Simulation summary

r²SCAN run on CaLaCu (Cmcm) finished: cell volume per atom = 31.0 Å³ per atom
PET-OMAD-S+D3(BJ) (machine-learned potential) run on trigonal C2HfSi (P3m1, No. 156) finished: cell volume per atom = 12.8 Å³ per atom
optB86b-vdW run on 2H-WS2 (P63/mmc), -1% uniaxial strain along [1-100] finished: cell volume per atom = 17.9 Å³ per atom; vs experiment: unstrained WS2 (P63/mmc): volume = 17.68 Å³/atom (diffraction)
SCAN+rVV10 run on tetragonal AgCuTi4Zr6 (I4/mmm, No. 139) finished: cell volume per atom = 19.5 Å³ per atom
r2SCAN+SOC run on tetragonal Br2PSbSr4 (I-4m2, No. 119), pressure: 2 GPa finished: cell volume per atom = 32.2 Å³ per atom
MACE-MPA-0 (machine-learned potential) run on ZnC4H4SeS3 (P1) finished: cell volume per atom = 17.9 Å³ per atom
rVV10 run on trigonal HfS2Se4Zr2 (P3m1, No. 156) finished: cell volume per atom = 24.9 Å³ per atom
MS0 run on monoclinic Ca3O8Sn2Sr (Pm, No. 6) finished: cell volume per atom = 13.7 Å³ per atom
HSE run on SrAgCuSi2 (F222) finished: cell volume per atom = 19.0 Å³ per atom
r²SCAN run on cubic AuHfIn (F-43m, No. 216) finished: cell volume per atom = 22.1 Å³ per atom
GGA-PBEsol run on tetragonal CoNb2Ru (P4/mmm, No. 123) finished: cell volume per atom = 14.6 Å³ per atom
GGA-PBEsol run on rhombohedral Ag2CaCl6Sn (R3, No. 146) finished: cell volume per atom = 25.5 Å³ per atom
r2SCAN+D3(BJ)-ATM run on triclinic Cl4Sr (P-1, No. 2) finished: cell volume per atom = 28.5 Å³ per atom
r²SCAN run on SiGe (Imm2), at 1 GPa finished: cell volume per atom = 22.2 Å³ per atom
GGA-PBEsol run on MgBeSn2P2As2 (P1), +3% biaxial strain in the (001) plane finished: cell volume per atom = 23.9 Å³ per atom
LDA run on monoclinic Cl2PdS2 (C2/m, No. 12) finished: cell volume per atom = 19.3 Å³ per atom
r²SCAN run on trigonal Al7As8Ga (P3m1, No. 156) finished: cell volume per atom = 22.9 Å³ per atom
r2SCAN+rVV10 run on monoclinic C3ScZr5 (Cm, No. 8) finished: cell volume per atom = 17.2 Å³ per atom
HSE run on CdPbF6 (R-3), -1.5% biaxial strain in the (0001) plane (remark: doubtful: it relaxed to a cell whose proportions differ from the given one's by over 8%) finished: cell volume per atom = 17.4 Å³ per atom
LDA run on BaAl (Imma) finished: cell volume per atom = 30.5 Å³ per atom
r²SCAN run on tetragonal Ga3PSb2 (I-4m2, No. 119) finished: cell volume per atom = 25.8 Å³ per atom
r2SCAN+D3(BJ)-ATM run on Sc3PdAg2 (P4/mmm) finished: cell volume per atom = 19.0 Å³ per atom
GGA-PBEsol run on SrAlGaTe4 (I222) finished: cell volume per atom = 31.7 Å³ per atom
GGA-PBEsol run on rhombohedral MgO3Pd (R-3, No. 148) finished: cell volume per atom = 10.5 Å³ per atom
HISS run on Pb2SeTe (R3m) finished: cell volume per atom = 41.7 Å³ per atom
HSE run on tetragonal AlB2N3 (P-4m2, No. 115) finished: cell volume per atom = 7.2 Å³ per atom
r²SCAN run on trigonal C3Mo3Ta2V (P3m1, No. 156) finished: cell volume per atom = 12.7 Å³ per atom
GGA-PBEsol run on tetragonal AlCTi2Y (P4/mmm, No. 123) finished: cell volume per atom = 16.8 Å³ per atom
MACE-MPA-0 (machine-learned potential) run on AgBPbO4 (I-4) finished: cell volume per atom = 14.6 Å³ per atom
r2SCAN+D3(BJ)-ATM run on monoclinic Ca6SeTe5 (C2/m, No. 12) finished: cell volume per atom = 30.8 Å³ per atom
r²SCAN run on MgSi2O5 (Cmcm) finished: cell volume per atom = 9.5 Å³ per atom
HSE run on Cs3PS3 (R3m) finished: cell volume per atom = 35.5 Å³ per atom